{"formula": "trigonal CdTe", "sg": "P3m1, trigonal", "xc": "PET-OMat-S (machine-learned potential)", "remark": "doubtful: it includes the strain energy of another functional's geometry", "energy of formation [eV per atom]": -0.19, "measured": "CdTe (zincblende, F-43m): formation enthalpy -22.1 kcal/mol"}
{"formula": "W3Mn3Pt2", "sg": "P-6m2", "case": "-1.5% biaxial strain in the (11-20) plane", "xc": "LAK", "density of states within about 0.2 eV of the Fermi level [states/eV per atom]": 0.781}
{"formula": "monoclinic MoPdGe2", "sg": "P21, monoclinic", "xc": "PBEsol", "energy of formation [eV per atom]": -0.28}
{"formula": "monoclinic NaMgBO3", "sg": "C2/c, monoclinic", "xc": "PBE", "volume [Å³ per atom]": 10.6, "measured": "volume 10.02 Å³/atom (295 K, diffraction)"}
{"formula": "hexagonal Nb2CSb", "sg": "P63/mmc, hexagonal", "case": "at the lattice parameters of Nb2CAs", "xc": "MACE-MPA-0 (machine-learned potential)", "lowest optical phonon at the zone centre (negative if imaginary) [cm⁻¹]": 107.0}
{"formula": "trigonal ordered Hg0.25Zn0.75S", "sg": "P3m1, trigonal", "case": "-0.75% isotropic strain within the (0001) plane", "xc": "PBE", "lowest optical phonon at the zone centre (negative if imaginary) [cm⁻¹]": 31.69}
{"formula": "rutile GeO2", "sg": "P42/mnm", "xc": "PBE", "remark": "without LO-TO splitting", "top optical phonon [cm⁻¹]": 785, "measured": "highest zone-centre phonon 870 cm⁻¹ (rutile, B2g Raman)"}
{"formula": "orthorhombic TaW3", "sg": "Ama2, orthorhombic", "xc": "EAM (force field)", "volume [Å³ per atom]": 17.1}
{"formula": "Ti7C3N4", "sg": "I4mm", "xc": "WC", "remark": "doubtful: it includes the strain energy of another functional's geometry", "energy of formation [eV per atom]": -1.68}
{"formula": "orthorhombic ordered Ta0.25Nb0.75N", "sg": "Pmm2, orthorhombic", "case": "[010] axis strained uniaxially by -1.5%", "xc": "PBE", "longest distance from Ta to its first shell of neighbours [Å]": 2.253, "mean transverse strain [%]": 0.272}
{"formula": "monoclinic ordered TiSi0.5Ge0.5", "sg": "C2/m, monoclinic", "xc": "optB88-vdW", "energy of formation [eV per atom]": -0.43}
{"formula": "hexagonal CdS", "sg": "P63mc, hexagonal", "case": "[0001] axis strained uniaxially by -0.75%", "xc": "MACE-MPA-0 (machine-learned potential)", "energy relative to the unstrained cell [meV/atom]": 0.290, "uniaxial stress, positive in tension [GPa]": -0.467}
{"formula": "orthorhombic MgZnSSe", "sg": "Pmm2, orthorhombic", "case": "[001] axis strained uniaxially by +2%", "xc": "GLLB-SC", "hole mass (harmonic mean over directions) [m_e]": 0.504}
{"formula": "monoclinic GeSi2N4", "sg": "Cc, monoclinic", "case": "[010] axis strained uniaxially by -2.4%", "xc": "HSE06@PBE", "calculated smallest direct gap [eV]": 4.956}
{"formula": "rhombohedral CsLaCl4", "sg": "R-3m, rhombohedral", "case": "under 4.5 GPa pressure", "xc": "WC", "calculated band gap [eV]": 4.38}
{"formula": "trigonal Ga2AlSb3", "sg": "P3m1, trigonal", "case": "+2% isotropic strain within the (10-10) plane", "xc": "r2SCAN", "energy relative to the unstrained cell [meV/atom]": 8.324, "mean in-plane stress, positive in tension [GPa]": 2.229}
{"formula": "monoclinic Bi3SbSeTe5", "sg": "Cm, monoclinic", "xc": "r²SCAN+rVV10", "remark": "doubtful: the gap is so narrow that the bands may be inverted", "mean electron mass [electron masses]": 0.12}
{"formula": "tetragonal Pb2InPO6", "sg": "P4/mmm, tetragonal", "xc": "MACE-MPA-0 (machine-learned potential)", "elastic constant C44 [GPa]": 41.92, "Poisson's ratio (Hill average)": 0.308, "longitudinal speed of sound in a polycrystal [km/s]": 4.902, "transverse speed of sound in a polycrystal [km/s]": 2.583, "elastic Debye temperature [K]": 365.6}
{"formula": "orthorhombic ordered Ba0.5Ca0.5Si2", "sg": "C2221, orthorhombic", "case": "+1.5% isotropic strain within the (010) plane", "xc": "PBEsol", "lattice constant a [Å]": 9.240, "lattice constant b [Å]": 9.226, "lattice constant c [Å]": 6.621, "density [g/cm³]": 3.410, "mean distance to the nearest neighbour [Å]": 2.657, "shortest distance from Ba to its first shell of neighbours [Å]": 3.254}
{"formula": "antifluorite K2OsBr6", "xc": "PET-OMat-S (machine-learned potential)", "volume [Å³ per atom]": 32.6, "measured": "volume 30.35 Å³/atom (diffraction)"}
{"formula": "rhombohedral Li2NbBiO6", "sg": "R-3, rhombohedral", "case": "[0001] axis strained by +3%, remaining dimensions unchanged", "xc": "PBE", "calculated band gap [eV]": 1.28}
{"formula": "tetragonal CdSn2ZnO4", "sg": "P4mm, tetragonal", "case": "at the lattice parameters of CuSn2ZnO4", "xc": "r²SCAN+D3(BJ)", "calculated band gap [eV]": 0.99}
{"formula": "monoclinic Hf2SnPtS8", "sg": "P2/m, monoclinic", "case": "[100] axis strained uniaxially by -1.6%", "xc": "PBE+D3(BJ)", "longest distance from Hf to its first shell of neighbours [Å]": 2.543, "mean transverse strain [%]": 0.373}
{"formula": "hexagonal ordered W0.25Mo0.75Se2", "sg": "P-6m2, hexagonal", "xc": "GFN1-xTB (tight binding)", "remark": "doubtful: it relaxed to a cell whose proportions differ from the given one's by over 8%", "calculated smallest direct gap [eV]": 1.149}
{"formula": "monoclinic Cs2SnGeCl6", "sg": "Pm, monoclinic", "xc": "PBE0@PBE", "calculated smallest direct gap [eV]": 5.197}
{"formula": "fluorite-type PtAl2", "xc": "LDA", "volume [Å³ per atom]": 16.9, "measured": "volume 17.20 Å³/atom (diffraction)"}
{"formula": "monoclinic ordered AlP0.375As0.625", "sg": "Pm, monoclinic", "case": "[001] axis strained uniaxially by -3.6%", "xc": "PBEsol", "lattice constant a [Å]": 6.927, "lattice constant b [Å]": 3.980, "lattice constant c [Å]": 12.66, "density [g/cm³]": 3.293, "mean distance to the nearest neighbour [Å]": 2.382, "shortest distance from Al to its first shell of neighbours [Å]": 2.334}
{"formula": "rhombohedral PtAuIn2Ge2", "sg": "R-3m, rhombohedral", "case": "[11-20] axis strained uniaxially by +0.8%", "xc": "PBE", "density of states within about 0.2 eV of the Fermi level [states/eV per atom]": 0.399, "energy relative to the unstrained cell [meV/atom]": 0.148, "uniaxial stress, positive in tension [GPa]": 0.286}
{"formula": "Ga2AlPAs2", "sg": "I-4m2", "xc": "PBE", "bulk modulus [GPa]": 68}
{"formula": "rhombohedral Y2InGaN4", "sg": "R3m, rhombohedral", "xc": "revTPSS", "remark": "doubtful: it includes the strain energy of another functional's geometry", "energy of formation [eV per atom]": -0.82}
{"formula": "rhombohedral InAlAsBi", "sg": "R3m, rhombohedral", "xc": "PBE+D3(BJ)", "remark": "doubtful", "elastic constant C44 [GPa]": 20.40, "Poisson's ratio (Hill average)": 0.296, "longitudinal speed of sound in a polycrystal [km/s]": 3.694, "transverse speed of sound in a polycrystal [km/s]": 1.990, "elastic Debye temperature [K]": 211.3}
{"formula": "rhombohedral Li2GeTeO6", "sg": "R3, rhombohedral", "case": "+2% biaxial strain parallel to (0001), zero out-of-plane strain", "xc": "PBE", "mean electron mass [electron masses]": 0.57}